Task: estimate the HSE03 result for BaMg2Au2 [I4/mmm].
Answer: density of states within about 0.2 eV of the Fermi level 0.405 states/eV per atom

Q: What does DFT-PBEsol give for Pt₃Ni₄Ge₄ [P3m1] (+1.6% uniaxial strain along [0001])?
A: The density of states within about 0.4 eV of the Fermi level is 0.457 states/eV per atom, the energy relative to the unstrained cell is 0.843 meV/atom and the uniaxial stress, positive in tension is 1.307 GPa.

Task: estimate the rev-vdW-DF2 result for ZrPt₂Se₆ [C2/m] (-1.2% biaxial strain in the (001) plane).
Answer: energy relative to the unstrained cell 1.582 meV/atom and mean in-plane stress, positive in tension -0.920 GPa

Task: estimate the HSE06+D3 result for C₄H₈N₂O₂Se [P1̄] (+1.5% uniaxial strain along [010]) (remark: doubtful: the differences between the cells may be largely numerical noise or rounding).
Answer: energy relative to the unstrained cell -0.032 meV/atom

Q: What does rVV10 give for C₂H₆Cl₅SeTa [Cmc2₁] (+3.38% shear strain between [001] and [100])?
A: The computed smallest direct gap is 2.102 eV.

Q: What does MACE-MPA-0 (machine-learned potential) give for CrRuFe₂P₄ [Pm]?
A: The formation energy is -0.54 eV/atom.

Q: What does DFT (LDA) give for Sc₂Se₂Te [Immm] (+1% biaxial strain in the (001) plane)?
A: The volume is 25.4 Å³/atom.

Task: estimate the evGW0@r2SCAN result for N [R3̄c] (at 0.5 GPa) (remark: doubtful: the pseudopotential, basis or grid may have caused an error).
Answer: computed smallest direct gap 13.98 eV
Measurements on N2 (Pa-3) find an optical gap of 8.5 eV (film, 6 K, VUV absorption).